Q: What does r2SCAN+rVV10 give for dicobalt germanide (#129)?
A: The magnetic moment per atom is 0.80 μ_B/atom.

Task: estimate the r2SCAN result for SnLaMg (#139).
Answer: length of lattice vector a 4.581 Å and unit cell dimension c 16.58 Å

Task: estimate the HSE03 result for BaOsTeO6 (P312).
Answer: calculated energy gap between occupied and unoccupied states 1.158 eV and highest spin magnetic moment among all atomic sites 1.576 μ_B

Q: What does OFR2 give for Al$_3$Sb$_2$As (#63)?
A: The formation energy from the elements is -0.09 eV atom⁻¹.

Q: What does LDA give for a neutral Y vacancy (next to 2 Sn, 6 Y and 6 Zn) in Y6Zn5Sn (Immm) (24-atom cell, from the pure elements) (remark: doubtful: it includes the strain energy of another functional's geometry)?
A: The energy of formation is 2.55 eV.

Task: estimate the r2SCAN+D3(BJ)-ATM result for Mo at the Al position (6-fold site) in brownmillerite-type C2A (substitution level 1/8).
Answer: total magnetic moment per cell 3 μ_B and highest spin magnetic moment among all atomic sites 1.770 μ_B

Task: estimate the SCAN+rVV10 result for a neutral Pb vacancy (site 3 of 4) in ordered PbS$_{0.5}$Se$_{0.375}$Te$_{0.125}$ (#2) (pure-element reservoirs, 32-atom supercell) (remark: doubtful: it includes the strain energy of another functional's geometry).
Answer: energy of formation 2.49 eV

Q: What does PBEsol give for the (001) surface of TaNb10 (C2/m) (14.1 Å film)?
A: The specific surface energy is 2.60 J/m².

Task: estimate the vdW-DF result for Sc$_5$P$_4$O (#79).
Answer: average DOS within approximately ±0.4 eV of the Fermi level 0.231 states/eV per atom

Task: estimate the HSE06 result for a neutral Si vacancy (next to 4 Ge) in SnGe6Si (Cm) (48-atom cell, from the pure elements) (remark: doubtful: it includes the strain energy of another functional's geometry).
Answer: energy of formation 2.75 eV

Task: estimate the r2SCAN+D3(BJ) result for ordered HfSe$_{1.75}$S$_{0.25}$ (#6) (remark: doubtful).
Answer: m$_e$* 0.46 m₀

Task: estimate the r2SCAN result for the neutral F vacancy (V_{F}) (6-fold site) in Cs2ZnF5 (P4/mmm) (32-atom cell).
Answer: average outward breathing displacement of the defect's nearest neighbours 0.105 Å and max. displacement of host atoms 0.148 Å

Task: estimate the EV93 result for D03 trimanganese silicide (remark: doubtful: the result may owe much to the strain of another method's geometry).
Answer: average DOS within approximately ±0.4 eV of the Fermi level 0.760 states/eV per atom, spin polarization near the Fermi level 83.71 % and highest spin magnetic moment among all atomic sites 2.586 μ_B
In the lab, it shows an ordered moment of 0.19 μB (single crystal, for Mn, single-crystal neutron diffraction).

Q: What does HISS+SOC give for MoTe2 (P-6m2)?
A: The calculated energy band gap is 1.12 eV.
In experiments on MoTe2 (2H hexagonal, P63/mmc), the band gap is 0.83 eV.

Task: estimate the PBEsol result for neutral Cu in an interstitial position in chromium diarsenide (#34) (36-atom supercell) (remark: doubtful: the moment doesn't fit the electron count, so bands are partly filled on this k-mesh).
Answer: total magnetic moment per cell 0.589 μ_B and highest spin magnetic moment among all atomic sites 2.072 μ_B

Q: What does PBEsol give for ordered InTa$_{0.75}$Nb$_{0.25}$O$_4$ (#5)?
A: The atomic volume is 12.1 A^3/atom.

Task: estimate the N12 result for Nb$_2$TaKRb$_2$O$_9$ (#156).
Answer: m$_e$* 0.89 m₀

Task: estimate the AM05 result for InTiMg$_4$ (#38) (remark: doubtful: it includes the strain energy of another functional's geometry).
Answer: mixing energy relative to Ti$_5$In and Mg$_5$In in the Amm2 structure 129 meV/atom

Q: What does r2SCAN+rVV10 give for a neutral Zn vacancy (site 2 of 2) in Mg3CdZn2S6 (R3m) (48-atom cell, from the pure elements) (remark: doubtful: it includes the strain energy of another functional's geometry)?
A: The energy of formation is 4.60 eV.

Task: estimate the HSE06 result for a (100) film of SrPdAuAs2 (about 9 Å thick (on the ordered crystal's own axes), with Cd for the outermost Au).
Answer: average DOS within approximately ±0.2 eV of the Fermi level 0.278 states/eV per atom

Task: estimate the N12-SX result for the (10-10) ordered Mg$_{0.5}$Zn$_{0.5}$S$_{0.5}$Se$_{0.5}$ surface (#186) (10.4 Å thin film).
Answer: electron affinity (EA) 3.17 eV

Task: estimate the PET-OMat-S (machine-learned potential) result for a neutral Fe vacancy (next to 2 Mn and 6 Si) in FeMnSi (#156) (pure-element reservoirs, 36-atom supercell) (remark: not the ground state).
Answer: energy of formation 1.80 eV

Task: estimate the PBEsol+DMFT result for Ti substituting for Lu (8-fold site) in Lu5Sn3 (P63/mcm) (5% Ti).
Answer: highest long-lived on-site d-electron moment in the paramagnetic (PM) phase 0.839 μ_B and largest instantaneous d-shell magnetic moment 1.800 μ_B

Q: What does HSE06 give for the (100) CoCaSi surface (#129) (9.7 Å thin film)?
A: The work function Φ is 3.38 eV.

Q: What does SevenNet-0 (machine-learned potential) give for Bi$_3$SbSeTe$_5$ (#44)?
A: The highest phonon frequency at q = 0 for the cell used in the calculation is 123.9 cm^-1.

Task: estimate the HSE06 result for CdFr$_2$Te$_2$ (#72).
Answer: length of lattice vector a 8.142 Å, unit-cell parameter b 15.73 Å and unit cell dimension c 7.551 Å

Q: What does LDA give for the (101) surface of Na2PdH4 (I4/mmm) (12.3 Å film)?
A: The electron affinity (EA) is 2.88 eV.

Task: estimate the vdW-DF3-opt1 result for ZnCu$_2$Y$_3$Mg$_3$ (#157).
Answer: average DOS within approximately ±0.4 eV of the Fermi level 0.787 states/eV per atom

Task: estimate the SevenNet-0 (machine-learned potential) result for Ti at the Cr position in CrTa$_2$ (#139) (substitution level 1/9).
Answer: substitution energy 0.42 eV

Q: What does r2SCAN+SOC give for Au at the Cu position (4-fold site) in Cu$_3$PdLa$_2$As$_4$ (#21) (substitution level 1/9)?
A: The average DOS within approximately ±0.4 eV of the Fermi level is 0.312 states/eV per atom.

Q: What does r2SCANh give for Ga$_2$Cs$_2$AsPO (#8) (remark: doubtful: it includes the strain energy of another functional's geometry)?
A: The mixing energy relative to Cs$_2$Ga$_2$As$_2$O and Cs$_2$Ga$_2$P$_2$O in the C2/m structure is 3.254 meV/atom.

Q: What does PET-MAD-S 1.6 (machine-learned potential) give for Zn$_3$Al$_3$Y$_4$ (#38)?
A: The bulk modulus is 60 GPa.